Computed values

ordered Al₀.₆In₀.₄N (space group Immm) by SevenNet-0 (machine-learned potential) (remark: without LO-TO splitting) => highest-frequency Γ mode without LO–TO splitting 631 1/cm
Mo2CrRhN (space group P4/mmm) by DFT (PBEsol) (remark: without LO-TO splitting) => highest-frequency Γ mode without LO–TO splitting 703 1/cm
Cd4GeSTe4 (space group I4mm) by SevenNet-0 (machine-learned potential) (remark: without LO-TO splitting) => highest-frequency Γ mode without LO–TO splitting 282 1/cm
Sc2SbS (space group R-3m) by HSE06 hybrid DFT (remark: without LO-TO splitting) => highest-frequency Γ mode without LO–TO splitting 295 1/cm
Cs₂SiF₆ (space group Fm3̄m), on the lattice of Cs2GeF6 by DFT (PBEsol) (remark: without LO-TO splitting) => highest-frequency Γ mode without LO–TO splitting 700 1/cm [observed: unstrained Cs2SiF6 (Fm-3m): highest zone-centre phonon 723 cm⁻¹ (powder, infrared absorption in Nujol mull)]
Mo₄Co₃Ni₃ intermetallic (space group P3m1) by MACE-MPA-0 (machine-learned potential) (remark: without LO-TO splitting) => highest-frequency Γ mode without LO–TO splitting 229 1/cm
C16H8Br2N2O2 (space group P21/c) by r2SCAN+D3(BJ) (remark: without LO-TO splitting) => highest-frequency Γ mode without LO–TO splitting 3446 1/cm [observed: highest zone-centre phonon 3283 cm⁻¹ (powder, infrared absorption in KBr)]
Y2ScAlN4 (space group Cmmm) by DFT (PBEsol) (remark: without LO-TO splitting) => highest-frequency Γ mode without LO–TO splitting 666 1/cm
Al₆P₃AsSb₂ (space group P3m1) by DFT (PBEsol) (remark: without LO-TO splitting) => highest-frequency Γ mode without LO–TO splitting 442 1/cm
naphthalene (C₁₀H₈), at 1 GPa by MACE-MPA-0+D3(BJ) (machine-learned potential) (remark: doubtful: it relaxed to a cell whose proportions differ from the given one's by over 8%; without LO-TO splitting) => highest-frequency Γ mode without LO–TO splitting 3174 1/cm
lithium silver bismuth chloride (LiAg₂BiCl₆) (space group R3) by PET-MAD-S 1.6 (machine-learned potential) (remark: without LO-TO splitting) => highest-frequency Γ mode without LO–TO splitting 254 1/cm
Ni₃Au₂AgIn₂ intermetallic (space group Amm2) by PET-OMat-S (machine-learned potential) (remark: without LO-TO splitting) => highest-frequency Γ mode without LO–TO splitting 199 1/cm
C₈H₁₀ (space group Pbca), -1.5% biaxial strain in the (100) plane by HSE06+D3 (remark: without LO-TO splitting) => highest-frequency Γ mode without LO–TO splitting 3440 1/cm
CaRhS3 (space group Cmcm) by SevenNet-l3i5 (machine-learned potential) (remark: doubtful: it relaxed to a cell whose proportions differ from the given one's by over 8%; without LO-TO splitting) => highest-frequency Γ mode without LO–TO splitting 339 1/cm
C₁₈H₈N₄O₂ (space group P2₁/c), at 1 GPa by r2SCAN+D3(BJ) (remark: without LO-TO splitting) => highest-frequency Γ mode without LO–TO splitting 3226 1/cm
barium silver copper selenide (BaAgCuSe₂) (space group Cmme) by SevenNet-l3i5+D3(BJ) (machine-learned potential) (remark: without LO-TO splitting) => highest-frequency Γ mode without LO–TO splitting 278 1/cm
SnH₃Br (space group Cmc2₁) by r2SCAN+D3(BJ) (remark: without LO-TO splitting) => highest-frequency Γ mode without LO–TO splitting 2004 1/cm
SnW3S3Se5 (space group P3m1) by GFN1-xTB (tight binding) (remark: doubtful: it relaxed to a cell whose proportions differ from the given one's by over 8%; without LO-TO splitting) => highest-frequency Γ mode without LO–TO splitting 406 1/cm
CrWPt₆ intermetallic (space group P6̄m2) by DFT (PBEsol) (remark: without LO-TO splitting) => highest-frequency Γ mode without LO–TO splitting 196 1/cm
lanthanum yttrium antimonide (La₅YSb₆) (space group C2/m) by PET-MAD-S 1.6 (machine-learned potential) (remark: without LO-TO splitting) => highest-frequency Γ mode without LO–TO splitting 128 1/cm
TiNb11 (space group Immm) by MACE-MPA-0 (machine-learned potential) (remark: without LO-TO splitting) => highest-frequency Γ mode without LO–TO splitting 203 1/cm
K2TeCl4Br2 (space group I4/mmm) by optB88-vdW (remark: without LO-TO splitting) => highest-frequency Γ mode without LO–TO splitting 269 1/cm
Ti4Co2AgIn4 (space group P2/m) by SevenNet-l3i5 (machine-learned potential) (remark: without LO-TO splitting) => highest-frequency Γ mode without LO–TO splitting 256 1/cm
calcium gold zinc germanide (CaAuZn₂Ge) (space group I4mm) by PET-OMat-S (machine-learned potential) (remark: without LO-TO splitting) => highest-frequency Γ mode without LO–TO splitting 200 1/cm